First-principles data

PET-OMat-S (machine-learned potential) run on L12 GaPt3 [Pm-3m], uniaxial [111] strain of -0.75% finished: average volume per atom = 15 Å3/atom; vs expt.: unstrained GaPt3 (P4/mbm): volume = 14.76 Å³/atom (diffraction)
r2SCAN meta-GGA run on BP [P-6m2], (0001) biaxial strain, ε = -1% (remark: doubtful: the k-points may have missed a band edge, or a crossing of bands) finished: mh* (harmonic average over directions) = 0.344 m_0
DFT-LDA run on ordered Ga0.5Al1.5O3 [R3], (0001) biaxial strain, ε = +1.5% finished: softest optical mode frequency at q = 0 (negative if unstable) = 216.5 1/cm
DFT (PBEsol) run on BrClCuLi [P3m1] (remark: without LO-TO splitting) finished: highest-frequency Γ mode without LO–TO splitting = 374 1/cm
SCAN run on ordered MgSe0.5Te0.5 [R3m] finished: calculated band gap = 2.3 eV
PET-OMAD-S (machine-learned potential) run on O4TiW [Cmmm], (001) biaxial strain, ε = -0.75% finished: average volume per atom = 11 Å3/atom
DFT (PBE) run on rock salt CSi finished: near-Fermi-level density of states (DOS, window half-width ≈ 0.2 eV) = 0.150 states/eV per atom, ΔE relative to P63mc (form 1) = 743.4 meV per atom, mean carrier speed at the Fermi energy = 5.212 10⁵ m/s
DFT (PBEsol) run on AgO [P42/mmc], (001) biaxial strain, ε = -0.8% finished: softest optical mode frequency at q = 0 (negative if unstable) = 117.1 1/cm
DFT-LDA run on Tl2SeBr6 [Fm-3m] finished: softest optical mode frequency at q = 0 (negative if unstable) = -32.91 1/cm
PET-OMat-S+D3(BJ) (machine-learned potential) run on NNa2O6Sb [R32] finished: softest optical mode frequency at q = 0 (negative if unstable) = 80.12 1/cm
DFT (PBE) run on CaF2 [P42/mnm], (001) biaxial strain, ε = +2.4% finished: cell length a = 5.361 Å, c = 3.527 Å, crystallographic density Dx = 2.557 g cm⁻³, average nearest-neighbor distance ⟨dNN⟩ = 2.297 Å, minimum first-shell distance around Ca = 2.297 Å, distance from calcium to the furthest atom in its first coordination sphere = 2.320 Å; vs expt.: unstrained CaF2 (cubic, Fm-3m): density = 3.18 g/cm³ (293 K)
DFT (PBE) run on ordered GeS0.5Se0.5, two-dimensional (2D) nanosheet, +1.2% in-plane biaxial strain finished: calculated lowest direct bandgap = 1.496 eV